- Cu₄ZrSe₄ [I4̄2m], (110) surface plane: r2SCAN surface formation energy 0.53 J/m2
- half-Heusler NaCdAs: r2SCAN average volume per atom 23.4 A^3/atom [observed: NaCdAs (Pnma): volume 22.71 Å³/atom (diffraction)]
- ZnAlON [Pmc2₁]: DD-RSH-CAM with spin-orbit coupling computed DD-RSH-CAM Eg(min. direct) − Eg(fundamental) 0.47 eV
- BaHf(BO3)2 [R-3c]: HSE06 computed band gap 6.59 eV
- Nb₆Mo₅Rh [Immm], u: 4.5, double counting: fixed, kelvin: 600: PBEsol+DMFT at 600 K with U = 4.5 eV and a fixed double counting, paramagnetic charge gap of the paramagnetic DMFT solution 0.0 eV, mass enhancement m*/m from DFT+DMFT 1.10, Sommerfeld coefficient γ per formula unit from DMFT 18.1 mJ/(mol K²), largest persistent on-site moment along one axis in the paramagnetic DMFT solution 0.10 Bohr magnetons, maximum root-mean-square z component of the instantaneous local moment in DMFT 1.76 Bohr magnetons
- Ho₂Au₃ [I4/mmm]: r2SCAN (remark: 4f moments left out) magnetic moment 0.00 μB per atom
- Mg₇In₅ [C2/m], (001) surface plane: r2SCAN surface formation energy 0.47 J/m2
- Pd₅PbAs [P4/mmm]: r2SCAN bulk modulus B 146 GPa
- ZrSnTe₄ [Cmc2₁]: r2SCAN average volume per atom 33.7 A^3/atom
- AgIn₃As₂Se₂ [P4̄m2]: HSE06 computed lowest direct bandgap 0.49 eV, computed SOC-corrected band gap 0.40 eV
- Ti4VGe3 [I4/mcm]: r2SCAN ρ_calc 6.20 g/cm3, energy above the lowest-energy combination of other phases 20 meV/atom, cohesion energy 5.08 eV per atom, total DOS at the Fermi energy 0.54 per eV per atom
- gudmundite (FeSbS): r2SCAN ρ_calc 7.05 g/cm3, energy above the lowest-energy combination of other phases 114 meV/atom, cohesion energy 3.64 eV per atom [observed: density 6.72 g/cm³ (gudmundite, measured on natural mineral)]
- CaTi₂Bi₂O [P4/mmm]: r2SCAN ΔHf -1.30 eV per atom
- MnCo₃Si₄ [R3]: r2SCAN magnetic moment 0.25 μB per atom
- NaLaO₂ [I4₁/amd]: HSE06 average volume per atom 16.4 A^3/atom
- CdCN₂ [R3̄m]: r2SCAN average volume per atom 13.2 A^3/atom [observed: volume 13.10 Å³/atom (diffraction)]